Computed values

MgZn3V2O8 (space group R-3m, #166) by PBEsol -> maximum site-projected spin moment 0.961 μ_B, enthalpy of mixing ΔH_mix from the Fd-3m end members Mg2VO4 and Zn2VO4 -4.878 meV/atom
VRh3 (space group Pm-3m), Cr substituting for V, 1 in 8 by r2SCAN (remark: doubtful) -> energy of substitution 1.20 eV
Cd2Hg2ZnS5 (space group I-4m2) by Stillinger-Weber (force field) -> lowest zone-center optical phonon frequency (negative if imaginary) 40.75 cm^-1
CaHSBr(11-20) (space group P63mc, #186), 6.5 Å slab by r2SCAN -> valence band maximum below the vacuum level 6.14 eV
ZnPS3 (space group P-1, #2), two-dimensional crystal, layer count 1 by HSE06+D3 -> cleavage energy 0.21 J/m2
triclinic CaGe2O5, copper on the germanium site (site 3 of 3), 1 out of 8 by SevenNet-l3i5 (machine-learned potential) -> energy of substitution 5.61 eV
lutetium pyrosilicate (space group P21/c, #14) by PBEsol -> arithmetic mean of the Voigt and Reuss shear moduli 69.66 GPa, Young's modulus E in the Hill approximation 180.6 GPa, Poisson's ratio from the Hill-averaged bulk and shear moduli 0.296, speed of sound (longitudinal, polycrystalline) 6.168 km/s, aggregate shear-wave velocity V_S 3.319 km/s; vs experimental value: Lu2Si2O7 (beta (type C), C2/m): Young's modulus = 198 GPa (ceramic, 300 K, nanoindentation)
Sc2Co3Al, slab model of the (10-10) surface, ~9 Å thick, indexed on the ordered crystal's axes, outermost Co replaced by Ni by PBEsol -> magnetic moment per atom 0.05 μB per atom